Calculated properties

BiAgNa₂S₄ (P4/n, No. 85), P4̄ ordering, 33% unlike pairs; mBJ (remark: doubtful); electron band mass 0.74 m_e
Eu₂Zn₂GeSn (P6̄m2, No. 187); HSE12s (remark: doubtful: it relaxed to a cell whose proportions differ from the given one's by over 8%); cell volume per atom 26.3 Å3/atom
PdZr₂S₆ (P1̄, No. 2); SCAN0; calculated Eg 2.38 eV
Ga2AlPSe3 (Cm); DFT (LDA); calculated Eg 0.36 eV
MoGeO4 (P-421m); PBEsol+SOC; net magnetic moment μ 0.27 μ_B/atom
AlCu₃Mn₂ (P4mm, No. 99); PBEsol+DMFT; largest lasting magnetic moment of any d shell in the paramagnetic regime 3.462 μ_B; maximum instantaneous local moment of a d shell 3.619 μ_B
CH7N7O4 (Pc); PET-OMAD-S+D3(BJ) (machine-learned potential); cell volume per atom 8.9 Å3/atom; vs experimental value: volume = 9.59 Å³/atom (293 K, diffraction)
ZrAuSn (P63/mmc); PET-OMAD-S (machine-learned potential); cell volume per atom 19.9 Å3/atom
Co₂Ru₂NbAl (Imm2, No. 44); DFT (PBEsol) (remark: without LO-TO splitting); highest optical phonon frequency at Γ 380 cm^-1
Rb2HgF6 (Fm-3m), -1.6% uniaxial strain along [001]; DFT (r2SCAN); E_strain -0.196 meV atom⁻¹; uniaxial stress (tension positive) 0.057 GPa
bismuth niobate (Cmc2₁, No. 36), +1.5% biaxial strain parallel to (001); r2SCAN+rVV10; calculated Eg 2.71 eV; vs experimental value: unstrained BiNbO4 (phase not stated): band gap = 3.5 eV
MoPtS₄ (C2/m, No. 12); rev-vdW-DF2; cell volume per atom 18.5 Å3/atom
yttrium disilicate (Fd3̄m, No. 227), -1% [110] uniaxial strain; DFT (r2SCAN) (remark: doubtful); hole effective mass (harmonic mean over directions) 1.494 m_e
selenium trioxide (Cmcm, No. 63); rev-vdW-DF2; calculated direct gap Eg,dir 1.789 eV
L12 Co₃Ta (Pm3̄m, No. 221); DFT (r2SCAN); DOS near EF (about ±0.2 eV) 0.717 states/eV per atom; average band velocity magnitude at EF 2.935 10⁵ m/s
CoFe₂ (I4/mmm, No. 139); PBEsol+DMFT; calculated Eg 0.00 eV